CaMgSn2O6 in R3
functional: DFT-PBEsol
total (electronic + ionic) dielectric constant: 11

tetragonal sodium strontium tin sulfide Na2SrSnS4 in I-42m
functional: LDA+SOC
remark: doubtful: it includes the strain energy of another functional's geometry
ΔEf: -1.2 eV atom⁻¹

cubic barium indium oxide BaIn2O4 in Fd-3m
functional: MACE-MPA-0 (machine-learned potential)
polycrystalline longitudinal elastic wave velocity vl: 4.732 km/s
polycrystalline transverse sound velocity: 2.095 km/s
Debye temperature derived from elastic moduli: 274.0 K

monoclinic intermetallic YSc2Rh3Ni6 in C2/m
functional: DFT-PBEsol
net spin moment: 0.2 μ_B/atom

tetragonal zinc gallium selenide ZnGa2Se4 in P-42m
functional: DFT-r2SCAN
ΔEf: -0.8 eV atom⁻¹

LiNbPtCd in F-43m
functional: LC-ωPBE
calculated minimum direct band gap: 5.470 eV

L12 Pd3Sn in Pm-3m, -0.75% biaxial strain in the (111) plane
functional: DFT (LDA)
V/N: 15 Å^3/atom
experimental value: unstrained Pd3Sn (Pm-3m): volume 15.71 Å³/atom (diffraction)

orthorhombic intermetallic Y2CuAgSn in Amm2
functional: DFT (LDA)
average DOS within approximately ±0.2 eV of the Fermi level: 0.715 states/eV per atom

tetragonal rubidium magnesium antimonide RbMg4Sb3 in P4/mmm
functional: PET-MAD-S 1.6+D3(BJ) (machine-learned potential)
ΔEf: -0.6 eV atom⁻¹

monoclinic lead titanium oxide PbTi4O9 in C2, at the lattice parameters of PbGe4O9
functional: DFT-r2SCAN
remark: without LO-TO splitting
top zone-centre optical mode: 905 cm⁻¹

NaLi2MoF6 in R-3, +1.5% uniaxial strain along [0001]
functional: DFT-r2SCAN
net spin moment: 0.3 μ_B/atom

monoclinic BIn2NP2 in Cm
functional: DFT-PBEsol
Debye temperature derived from elastic moduli: 408.8 K

tetragonal ordered Pt2Ge0.5Si0.5 in P4/mmm
functional: DFT-HSE06
V/N: 16 Å^3/atom

cubic intermetallic Zn3IrSn8 in Pm-3m
functional: r2SCAN+SOC
average DOS within approximately ±0.4 eV of the Fermi level: 0.480 states/eV per atom

HfSc5Ru4Ga2 in I4/mmm
functional: DFT-PBEsol
average DOS within approximately ±0.4 eV of the Fermi level: 0.430 states/eV per atom
shear modulus (VRH average): 68.45 GPa
Hill Young's modulus EH: 175.4 GPa
maximum zone-centre phonon frequency ω_max of the modelled cell: 303.7 cm⁻¹
E_mix (ref. Sc3Ru2Ga and Hf3Ru2Ga, both P4/mmm): -45.44 meV per atom
Poisson's ratio (Hill): 0.281

orthorhombic CaF4Ge in Amm2
functional: DFT-PBEsol
total (electronic + ionic) dielectric constant: 17

rhombohedral lithium thallium bismuth bromide Li2TlBiBr6 in R-3
functional: GAM
calculated bandgap: 2.9 eV

VPd2Ni2 in C2/m
functional: DFT-PBEsol
ΔEf: -0.2 eV atom⁻¹

Ba2Pb2As2O in I4/mmm, on the lattice of Ba2Ca2As2O
functional: DFT-PBEsol
average DOS within approximately ±0.2 eV of the Fermi level: 0.135 states/eV per atom

rhombohedral AlB3GaN5 in R3m, at 20 gigapascals
functional: PET-OMAD-S (machine-learned potential)
V/N: 7 Å^3/atom

LaSi2Al2 in I4/mmm
functional: PET-MAD-S 1.6 (machine-learned potential)
shear modulus (VRH average): 17.16 GPa
Hill Young's modulus EH: 48.26 GPa
elastic stiffness c11: 109.2 GPa
elastic stiffness c12: 83.82 GPa
elastic stiffness c13: 70.10 GPa
elastic stiffness c33: 108.8 GPa

hexagonal ordered Hf0.5Zr0.5B2 in P6/mmm, at the lattice parameters of HfTaB4
functional: DFT-PBEsol
calculated bandgap: 0.0 eV

trigonal beryllium cadmium zinc sulfide Be3CdZn2S6 in P3m1
functional: DFT-PBEsol
elastic stiffness c13: 46.68 GPa
elastic stiffness c33: 188.1 GPa
elastic stiffness c44: 30.21 GPa
Poisson's ratio (Hill): 0.297
polycrystalline longitudinal elastic wave velocity vl: 5.959 km/s
polycrystalline transverse sound velocity: 3.200 km/s

orthorhombic intermetallic Ti3Mo5 in Fmmm
functional: DFT-PBEsol
average DOS within approximately ±0.2 eV of the Fermi level: 1.118 states/eV per atom
shear modulus (VRH average): 61.11 GPa
Hill Young's modulus EH: 167.3 GPa
Poisson's ratio (Hill): 0.368
polycrystalline longitudinal elastic wave velocity vl: 5.895 km/s
polycrystalline transverse sound velocity: 2.690 km/s